Simulation summary

HSE06 run on K2CdTiO4 (space group I-4), titanium-site zirconium, 1 in 4 finished: calculated largest Eg near the Fermi energy = 4.398 eV, calculated E_gap (HOMO-LUMO) = 4.398 eV
PBEsol run on TeSO4 (space group Cc), oxygen-site nitrogen (site 2 of 4), 1 in 16 (remark: doubtful) finished: calculated largest Eg near the Fermi energy = 1.708 eV
B3LYP run on wurtz-stannite Ag2CdSiS4, sulfur-site tellurium (site 1 of 3), 6.25% Te finished: calculated largest Eg near the Fermi energy = 1.972 eV, calculated E_gap (HOMO-LUMO) = 1.972 eV [expt.: undoped Ag2CdSiS4 (Pmn21): band gap 2.56 eV (powder, diffuse reflectance)]
PBEsol run on NbSi7N8O4 (space group P1), far pair finished: calculated largest Eg near the Fermi energy = 2.473 eV, calculated E_gap (HOMO-LUMO) = 0.250 eV
LDA run on Al5PAs2Sb2 (space group R3m) finished: calculated largest Eg near the Fermi energy = 0.528 eV, calculated E_gap (HOMO-LUMO) = 0.528 eV
HSE06 run on V5S8 (space group C2/m), sulfur-site rhenium (site 1 of 3), 1 in 16 (remark: doubtful) finished: calculated largest Eg near the Fermi energy = 0.297 eV, calculated E_gap (HOMO-LUMO) = 0.297 eV, net magnetic moment of the simulation cell (spin only) = 9 μ_B, maximum atom-resolved spin moment = 1.876 μ_B
rVV10 run on Hf3ZrS7Se (space group P3m1), sulfur-site phosphorus (site 1 of 7), 1 in 28 finished: calculated largest Eg near the Fermi energy = 0.405 eV, calculated E_gap (HOMO-LUMO) = 0.000 eV
DD-r²SCANH run on zircon LuVO4, lutetium-site scandium, 1 in 8 finished: calculated largest Eg near the Fermi energy = 5.409 eV, calculated E_gap (HOMO-LUMO) = 5.409 eV [expt.: undoped LuVO4 (I41/amd): band gap 3.76 eV (optical absorption)]
HSE06 run on K2SrBe2F8 (space group R-3m), beryllium-site gallium, 1 in 8 finished: calculated largest Eg near the Fermi energy = 5.400 eV, calculated E_gap (HOMO-LUMO) = 2.159 eV, net magnetic moment of the simulation cell (spin only) = 1 μ_B
PBEsol+D3 run on In7P6As (space group C2) finished: calculated largest Eg near the Fermi energy = 0.496 eV, calculated E_gap (HOMO-LUMO) = 0.496 eV
evGW@r²SCAN run on 3R-CuGaO2, gallium-site molybdenum, 25% Mo finished: calculated largest Eg near the Fermi energy = 2.243 eV, calculated E_gap (HOMO-LUMO) = 2.243 eV [expt.: undoped CuGaO2 (R-3m): band gap 2.55 eV (powder, optical absorption)]
r²SCAN run on Ga3Al2BAs6 (space group P3m1) finished: calculated largest Eg near the Fermi energy = 0.316 eV, calculated E_gap (HOMO-LUMO) = 0.316 eV
DD-RSH-CAM run on KSbP2O8 (space group R-3), oxygen-site nitrogen (4-fold site), 1 in 32 (remark: doubtful: the run may have ended in a false, metastable or unconverged electronic or spin state) finished: calculated largest Eg near the Fermi energy = 4.228 eV, calculated E_gap (HOMO-LUMO) = 0.000 eV
B3LYP run on MgCd2HgSe4 (space group I-42m) finished: calculated largest Eg near the Fermi energy = 1.819 eV, calculated E_gap (HOMO-LUMO) = 1.819 eV
HSE06 run on AgAsO3 (space group R-3) finished: calculated largest Eg near the Fermi energy = 2.208 eV, calculated E_gap (HOMO-LUMO) = 2.208 eV
r²SCAN+D4 run on In2GaAl2N5 (space group I-4m2) finished: calculated largest Eg near the Fermi energy = 1.387 eV, calculated E_gap (HOMO-LUMO) = 1.387 eV
HSE06 run on Rb3FeO3 (space group C2/m), iron-site nickel, 1 in 4 finished: calculated largest Eg near the Fermi energy = 3.016 eV, calculated E_gap (HOMO-LUMO) = 3.016 eV, net magnetic moment of the simulation cell (spin only) = 2 μ_B, maximum atom-resolved spin moment = 3.861 μ_B
B3LYP run on NaHgPO4 (space group Cmcm), phosphorus-site germanium, 1 in 4 finished: calculated largest Eg near the Fermi energy = 1.597 eV, net magnetic moment of the simulation cell (spin only) = 1 μ_B, maximum atom-resolved spin moment = 0.445 μ_B
DD-r²SCANH run on Ba4SSe3 (space group Pmmm), sulfur-site tellurium, 1 in 4 finished: calculated largest Eg near the Fermi energy = 3.469 eV, calculated E_gap (HOMO-LUMO) = 3.469 eV
DD-r²SCANH run on InSbO3 (space group R3m) finished: calculated largest Eg near the Fermi energy = 5.267 eV, calculated E_gap (HOMO-LUMO) = 5.267 eV
PBE0 run on Cd7ZnTe8 (space group P3m1), neutral vacancy on the tellurium sublattice (site 3 of 8), 48-atom cell finished: calculated largest Eg near the Fermi energy = 2.027 eV, calculated E_gap (HOMO-LUMO) = 2.027 eV
r²SCAN run on SnGeSi10 (space group Pmm2) finished: calculated largest Eg near the Fermi energy = 0.428 eV, calculated E_gap (HOMO-LUMO) = 0.428 eV
HSE06 run on Cd7SSe2Te4 (space group Cm), Hg substituting for Cd (site 4 of 7), 1 in 14 finished: calculated largest Eg near the Fermi energy = 1.137 eV, calculated E_gap (HOMO-LUMO) = 1.137 eV
r²SCAN run on InGa2Al2P5 (space group Cm), neutral vacancy on the gallium sublattice (site 1 of 2), 30-atom cell finished: calculated largest Eg near the Fermi energy = 1.769 eV, calculated E_gap (HOMO-LUMO) = 0.000 eV
MS1 run on La2YScO6 (space group Pm) finished: calculated largest Eg near the Fermi energy = 4.210 eV, calculated E_gap (HOMO-LUMO) = 4.210 eV
r²SCAN+D3(BJ) run on Sc5In3N8 (space group Pmmm), neutral vacancy on the nitrogen sublattice (site 3 of 4), 32-atom cell finished: calculated largest Eg near the Fermi energy = 0.753 eV, calculated E_gap (HOMO-LUMO) = 0.000 eV
r²SCAN+D3(BJ)-ATM run on Sr3Al2P4 (space group C2/c), phosphorus-site arsenic (site 1 of 2), 1 in 16 finished: calculated largest Eg near the Fermi energy = 1.610 eV, calculated E_gap (HOMO-LUMO) = 1.610 eV
r²SCAN+rVV10 run on Tl4ZrTe4 (space group C2/m), neutral O interstitial, 27-atom cell finished: calculated largest Eg near the Fermi energy = 1.090 eV, calculated E_gap (HOMO-LUMO) = 1.090 eV
r²SCAN-L run on Hf2Zr2SnSe10 (space group P-3m1) finished: calculated largest Eg near the Fermi energy = 0.633 eV, calculated E_gap (HOMO-LUMO) = 0.633 eV
r²SCAN run on MgZnO2 (space group C222) finished: calculated largest Eg near the Fermi energy = 2.552 eV, calculated E_gap (HOMO-LUMO) = 2.552 eV [expt.: Mg0.5Zn0.5O (alloy): band gap 4.5 eV (film, metastable solid solution)]
HSE06+SOC run on AcHBrI (space group R3m), Se substituting for Br, 1 in 7 (remark: doubtful: the moment doesn't fit the electron count, so bands are partly filled on this k-mesh) finished: calculated largest Eg near the Fermi energy = 3.346 eV, net magnetic moment of the simulation cell (spin only) = 0.734 μ_B, maximum atom-resolved spin moment = 0.349 μ_B, largest magnitude of the atomic orbital moment μL = 0.047 μ_B
HSE06 run on In3AlN4 (space group Pmn21), neutral N vacancy (site 1 of 4), 32-atom cell (remark: doubtful: the k-mesh, or the interpolation on it, may be too coarse) finished: calculated largest Eg near the Fermi energy = 1.659 eV